DFT results

compound	space group	case	functional	remark	result	measured
monoclinic SnSiO₄	#3	-	DFT-PBEsol	-	ΔHf -2.1 eV/atom	-
orthorhombic Cu₂MnSn	#40	uniaxially strained by +1.5% along [100]	DFT-PBEsol	not the ground state	volume 14 Å³/atom	unstrained Cu2MnSn (Fm-3m): volume = 14.72 Å³/atom (diffraction)
tetragonal CuZn₂InSe₄	#121	at 2 gigapascals	DFT (LDA)	without LO-TO splitting	highest Γ-point phonon frequency 244 cm-1	-
Sc2InN3	P-3m1	+3.6% shear strain between [0001] and [1-100]	AM05	-	theoretical Eg (direct) 0.992 eV	-
orthorhombic HfSnO₄	#65	(001)-plane biaxial strain: +3%	DFT-PBEsol	-	volume 13 Å³/atom	-
WC-type MoC	-	uniaxially strained by -0.5% along [0001]	DFT-PBE	without LO-TO splitting	highest Γ-point phonon frequency 595 cm-1	-
tetragonal NiZn	-	uniaxially strained by +3% along [100]	DFT (LDA)	-	density of states within about 0.2 eV of the Fermi energy 0.332 states/eV per atom	-
monoclinic Ti₂V₂Si₃Pd	#6	uniaxially strained by +1% along [001]	DFT-PBE	-	density of states within about 0.2 eV of the Fermi energy 0.756 states/eV per atom; strain energy 0.480 meV/atom; uniaxial stress σ (positive in tension) 1.113 GPa	-
tetragonal Ti₃Ga	#123	-	DFT (r2SCAN)	-	volume 17 Å³/atom	Ti3Ga (P63/mmc): volume = 16.54 Å³/atom (diffraction)
beta-Cr₂N	-	(0001)-plane biaxial strain: +0.75%	PW91	-	density of states within about 0.2 eV of the Fermi energy 1.019 states/eV per atom	-
3C-SiC	F-43m	+3% biaxial strain in the (001) plane, other dimensions held	DFT-PBEsol	-	lowest Γ-point phonon frequency excluding acoustic modes (imaginary reported as negative) 735.5 cm-1	-
KRbSn2O3	R-3m	-	PET-MAD-S 1.6 (machine-learned potential)	-	volume 23 Å³/atom	-
orthorhombic GaSb	#71	-	DFT-PBEsol	-	mass density 6.993 g/cm3; mean nearest-neighbour (NN) spacing 2.835 angstrom; lattice parameter a 3.165 angstrom; b-axis lattice constant 5.068 angstrom; c lattice constant 5.669 angstrom; minimum distance from Ga to any other atom 2.835 angstrom	GaSb (F-43m): density = 5.61 g/cm³ (300 K)
tetragonal Pt₅InSi	#123	-	DFT-PBE	without LO-TO splitting	highest Γ-point phonon frequency 351 cm-1	-
hexagonal La₂O₃	#164	(0001)-plane biaxial strain: -1.5%	revPBE	without LO-TO splitting	highest Γ-point phonon frequency 420 cm-1	unstrained La2O3 (P-3m1): highest zone-centre phonon = 408 cm⁻¹ (single crystal, Raman spectroscopy)
rhombohedral Sc₂InAl₂N₅	#166	-	PET-OMat-S+D3(BJ) (machine-learned potential)	-	bulk modulus B0 210 GPa	-
monoclinic GeSi₃	#5	(001)-plane biaxial strain: -1.5%	MACE-MPA-0 (machine-learned potential)	-	lowest Γ-point phonon frequency excluding acoustic modes (imaginary reported as negative) 85.23 cm-1	-
minrecordite CaZnC₂O₆	-	-	DFT-PBEsol	-	volume 11 Å³/atom	-
YSc4GaN6	P4mm	-	r2SCAN0	-	theoretical bandgap 2.0 eV	-
Ga4PAs2Sb	R3m	-	DFT (LDA)	doubtful	density of states within about 0.2 eV of the Fermi energy 0.022 states/eV per atom	-
VPtS2Se2	-	sheet, on the lattice of SnPtS2Se2	DFT-PBEsol	-	mean nearest-neighbour (NN) spacing 2.443 angstrom; out-of-plane distance between the outermost atoms 2.830 angstrom; mean distance d_avg of the 6 nearest atoms from the V site 2.492 angstrom	-
tetragonal Ag₂Se	#139	(001)-plane biaxial strain: +1%	LDA (VWN)	-	theoretical bandgap 0.0 eV	unstrained Ag2Se (P212121): band gap = 0.08 eV (293 K)
NbTaC2	P4/mmm	-	MACE-MPA-0 (machine-learned potential)	-	volume 11 Å³/atom	-
Zn₂NCl	-	freestanding sheet	LAK	doubtful	electron affinity χ 3.3 eV	-
orthorhombic P	#64	(010)-plane biaxial strain: +1%	DFT (LDA)	-	volume 18 Å³/atom	unstrained P (Cmce): volume = 19.03 Å³/atom (293 K, diffraction)
hexagonal Al₂B₂N₃As	#187	-	DFT (r2SCAN)	-	direction-averaged hole mass mh (harmonic mean) 0.183 m_0	-
orthorhombic Nb₂O₅	#25	(010)-plane biaxial strain: +1.6%	DFT-PBEsol	-	avg. in-plane stress (+ = tension) 7.322 GPa	-
tetragonal Sr₄MgTi₃O₁₀	#139	-	DFT-PBE	doubtful: it includes the strain energy of another functional's geometry	E − E(Cm) 109.8 meV/atom	-
trigonal Hf₂SSe₃	#164	P3̄m1 site ordering, fraction of unlike pairs = 12%	PET-MAD-S 1.6+D3(BJ) (machine-learned potential)	-	volume 24 Å³/atom	-
zinc-blende AlAs	F-43m	+3% uniaxial strain along [001]	HSE06@PBE	-	theoretical Eg (direct) 2.351 eV	unstrained AlAs (F-43m): smallest direct gap = 3.1 eV (0 K, at zone centre)
cubic Li₄Br₃Cl	#221	+1.12% [001]/[110] shear strain	PET-OMat-S+D3(BJ) (machine-learned potential)	-	strain energy 0.157 meV/atom; shear stress 0.249 GPa	-
gamma TiAl	-	(100)-plane biaxial strain: -1.2%	DFT-PBEsol	without LO-TO splitting	highest Γ-point phonon frequency 321 cm-1	-